Calculated properties

compound  space group  experiment  functional  remark  volume per atom [Å³ per atom]
Al$_2$PtIr$_2$MnHf$_2$  No. 115  -  DFT (r2SCAN)  -  15.3
LiMg2InSe4  Ama2  -  mBEEF  -  26.2
WSi$_3$C$_4$  No. 42  -  DFT (r2SCAN)  doubtful: the cells may be in different spin or electronic states, so their differences needn't come from the stated change  11.2
CePd2Al7In  Cm  -  DFT (PBEsol)  -  18.0
ZrCu$_2$S$_3$  No. 12  -  r2SCAN+D3(BJ)-ATM  -  18.4
HfCu2In  Fm-3m  -  DFT (r2SCAN)  -  16.0
In$_4$SrBaO$_8$  No. 6  -  hybrid DFT (HSE06)  -  15.2
LiInSe2  I41/amd  -  MACE-MPA-0 (machine-learned potential)  -  22.5
Zn$_3$MgS$_2$TeSe  No. 6  -  DFT (PBEsol)  -  22.8
Mo$_4$Ta$_3$  No. 139  -  DFT (PBEsol)  -  16.1
Mg2STe  P3m1  -  DFT (PBEsol)  -  27.5
Co3Pt4Ni2  C2/m  -  DFT (r2SCAN)  -  13.0
orthorhombic CdCu$_2$GeSe$_4$  -  -  DFT (PBEsol)  -  22.6
AuCuCs$_2$Cl$_6$  No. 139  -  DFT (r2SCAN)  -  28.2
SrAg2Te2  I4/mmm  -  DFT (r2SCAN)  -  27.9
HfPbO$_3$  No. 46  HfPbO3 (Pbam): volume 13.97 Å³/atom (diffraction)  DFT-LDA  -  14.6
CuPt$_4$  No. 166  -  DFT (PBEsol)  -  14.4
AlAsS$_4$  No. 82  -  DFT (PBEsol)  -  23.3
Bi$_2$GaZr$_5$Hf  No. 38  -  MS1  -  22.4
AlGa$_2$N$_3$  No. 20  -  MACE-MPA-0+D3(BJ) (machine-learned potential)  -  11.1
Mn$_4$Pt$_3$Co$_2$  No. 12  -  DFT (PBEsol)  -  13.0
InAgTeSe  No. 7  -  PET-OMat-S (machine-learned potential)  -  31.9
Al$_5$AsSb$_4$  No. 44  -  MACE-MPA-0 (machine-learned potential)  -  28.5
AlInPd$_2$  No. 123  -  DFT (r2SCAN)  -  15.8